Computed values

Q: What does DFT-r2SCAN give for a Ga(Si) center in orthorhombic Pd4Si (Fdd2) (1 in 6)?
A: The near-Fermi-level density of states (DOS, window half-width ≈ 0.4 eV) is 0.467 states/eV per atom.

Task: estimate the DFT (LDA) result for a V(Bi)⁰ center (site 1 of 4) in trigonal Bi4Sb2Se3Te6 (P3m1) (45-atom cell) (remark: doubtful).
Answer: M_tot per cell 0.000 μ_B and highest spin moment of any atom 0.000 μ_B

Q: What does DFT-HSE06 give for a sheet of ZnMoF6 (C2/m) (2 layers)?
A: The highest spin moment of any atom is 1.276 μ_B.

Task: estimate the DFT-r2SCAN result for a neutral Te vacancy (site 5 of 5) in Sn3Ge5Se3Te5 (Pm) (32-atom cell, from the pure elements) (remark: doubtful: it includes the strain energy of another functional's geometry).
Answer: formation enthalpy 0.98 eV

Q: What does DFT-PBEsol give for orthorhombic ReAuGa2 (Pmma)?
A: The V/N is 15.8 Å³/atom.

Q: What does DFT-r2SCAN give for the (001) surface of Fe4Pt3Pd2 (C2/m) (15.3 Å film)?
A: The surface energy σ is 2.06 J/m².

Task: estimate the DFT-HSE06 result for orthorhombic TaGe2 (Fmmm).
Answer: V/N 16.0 Å³/atom
In experiments on TaGe2 (P6222), the volume is 15.79 Å³/atom (diffraction).

Q: What does HSE03 give for rhombohedral SrNi4O8 (R-3m)?
A: The highest spin moment of any atom is 1.673 μ_B.

Task: estimate the SevenNet-l3i5 (machine-learned potential) result for orthorhombic Hf2PdSi2 (Immm).
Answer: V/N 16.7 Å³/atom

Q: What does DFT-r2SCAN give for orthorhombic Ba4Zn3Ge (Pmm2)?
A: The near-Fermi-level density of states (DOS, window half-width ≈ 0.4 eV) is 0.852 states/eV per atom.

Q: What does DFT-PBEsol give for a Zr(Ni) center in ilmenite-type NiTiO3 (1 in 8) (remark: not the ground state)?
A: The M_tot per cell is 12 μ_B and the highest spin moment of any atom is 1.407 μ_B.

Task: estimate the DFT-r2SCAN result for a Se(O) center (site 2 of 3) in orthorhombic BaSiO3 (1 in 24).
Answer: energy of substitution 3.64 eV

Task: estimate the DFT-PBEsol result for orthorhombic Ca2Pt2Ge (Fdd2).
Answer: calculated band gap Eg 0.00 eV

Task: estimate the DFT-PBEsol result for an Ag(Hg) center in trigonal Mg3HgZn2Te6 (P3m1) (1 in 4).
Answer: energy of substitution 0.55 eV

Task: estimate the DFT-PBEsol result for a V(Al)⁰ center (2-fold site) in tetragonal CoAl5 (I4/mcm) (24-atom cell, Co-rich).
Answer: formation enthalpy 1.39 eV

Task: estimate the DFT (LDA) result for the hexagonal Y6MnAs2(10-10) surface (P-62m) (20.2 Å film) (remark: doubtful: it includes the strain energy of another functional's geometry).
Answer: surface energy σ 0.99 J/m²